formula  symmetry  system  expt.  functional  remark  result
HfVO4  Pc  -2% biaxial strain in the (001) plane  -  PBEsol  -  volume per atom 10.2 Å3/atom
Y3BiO4Se2  Amm2  -1% biaxial strain in the (010) plane  -  r²SCAN+rVV10  -  theoretical Eg (direct) 2.571 eV
MnP-type NiSi  -  at 4.5 GPa  NiSi (Pnma) at ambient pressure: volume = 12.10 Å³/atom (diffraction)  PBEsol  -  volume per atom 11.5 Å3/atom
Ta3VO10  Pm  -  -  PBEsol  doubtful  shortest V–neighbor distance in the first coordination shell 1.606 Å
GeO2  Pccn  +4.5% biaxial strain in the (001) plane, other dimensions held  unstrained GeO2 (rutile, P42/mnm): band gap = 4.68 eV  PBEsol  -  theoretical Eg (direct) 2.283 eV
HfNb3O8  Immm  -  -  PBEsol  -  N(E) within ~0.4 eV of EF 0.484 states/eV per atom
CuHg3  Pm-3m  -  -  PBEsol  -  volume per atom 19.2 Å3/atom
Rh5Co2Zn5C3  Pmma  -  -  PBE  -  formation energy from the elements 0.02 eV atom⁻¹
A15 V3Au  Pm-3n  -  band gap = 0 eV (A15, a metal, no gap)  r²SCAN  -  theoretical Eg 0.00 eV
GeC5  P3m1  +2.4% biaxial strain in the (0001) plane  -  r²SCAN  -  harmonic average of the effective mass of holes over crystal directions 0.404 m₀; E(ε) − E(0) 18.38 meV per atom; average in-plane stress (tensile positive) 15.44 GPa
W3VGeSi7  Imm2  -  -  PBE  -  N(E) within ~0.4 eV of EF 0.253 states/eV per atom
Cd3SeTe2  P3m1  -3.6% uniaxial strain along [0001], other dimensions held  -  PBEsol  -  theoretical Eg (direct) 0.353 eV
orthorhombic tridymite (SiO2)  C2221  +1.5% biaxial strain in the (001) plane  unstrained SiO2 (C2221): volume = 15.08 Å³/atom (diffraction)  PBEsol  -  volume per atom 15.9 Å3/atom
SbVTe4  Pmn21  -3% biaxial strain in the (001) plane, other dimensions held  -  vdW-DF-C09  -  N(E) within ~0.4 eV of EF 0.666 states/eV per atom
GeSi5N8  Pm  +1.2% biaxial strain in the (010) plane  -  PBEsol  -  harmonic average of the effective mass of holes over crystal directions 1.165 m₀; average in-plane stress (tensile positive) 6.093 GPa
Bi2TiAlO6  Amm2  -2% uniaxial strain along [010]  -  PBEsol  -  volume per atom 11.7 Å3/atom
LaMnO3  Pm-3m  at 3 GPa  LaMnO3 (Pnma) at ambient pressure: density = 6.84 g/cm³  PBE  -  a 3.882 Å; ρ 6.867 g/cc; average nearest-neighbor distance 2.102 Å; shortest O–neighbor distance in the first coordination shell 1.941 Å; largest O–ligand distance in the first coordination shell 1.941 Å; volume strain εV -1.604 %
ScGaN2  R-3m  -  -  PBE  -  volume per atom 10.6 Å3/atom
TiVO4  Pmn21  -  -  PBEsol  -  formation energy from the elements -2.72 eV atom⁻¹
Gd2Au7AlP3  I-4m2  -  -  PBE+U  -  a 4.064 Å; c-axis length 30.65 Å
V4CdO8  C2/m  -  -  PBE+U  -  net magnetization 0.15 μ_B/atom
AgCu4As3S4  Pm  -1.5% biaxial strain in the (001) plane  -  PBE  -  volume per atom 19.9 Å3/atom
Ir3Co5  Fmm2  -  -  PBEsol  -  theoretical Eg 0.00 eV
WTiO4  Cmmm  -  -  LDA  -  N(E) within ~0.2 eV of EF 0.614 states/eV per atom
MgZn3SnO6  R3m  -0.5% uniaxial strain along [1-100]  -  PBE  -  mean transverse strain ε_trans 0.198 %
ZrTiO4  P-4m2  at 4 GPa  -  rigid-ion Morse (force field)  -  volume per atom 10.9 Å3/atom
GeTiO4  P-421m  on the lattice of GeSiO4  -  PBEsol  -  CBM effective mass 1.16 m₀
Ga6AlP2As5  R3m  +2% uniaxial strain along [0001], other dimensions held  -  GFN1-xTB (tight binding)  -  E(ε) − E(0) 3.253 meV per atom; uniaxial stress σ (positive in tension) 2.197 GPa
HfZrS4  P2/m  -  -  PBE+D3(BJ)  -  shortest S–neighbor distance in the first coordination shell 2.534 Å; largest S–ligand distance in the first coordination shell 2.557 Å
Cd6S3Se2Te  P3m1  +1.5% biaxial strain in the (0001) plane  -  RPBE  doubtful: the gap is so narrow that the bands may be crossed or inverted  theoretical Eg 0.14 eV
RuNbN2  Pmm2  -  -  PBEsol  -  volume per atom 10.5 Å3/atom
TiSi  Cmmm  started as Cmmm  TiSi (Pnma): formation enthalpy = -39.2 kcal/mol (298 K)  MACE-MPA-0 (machine-learned potential)  -  formation energy from the elements -0.54 eV atom⁻¹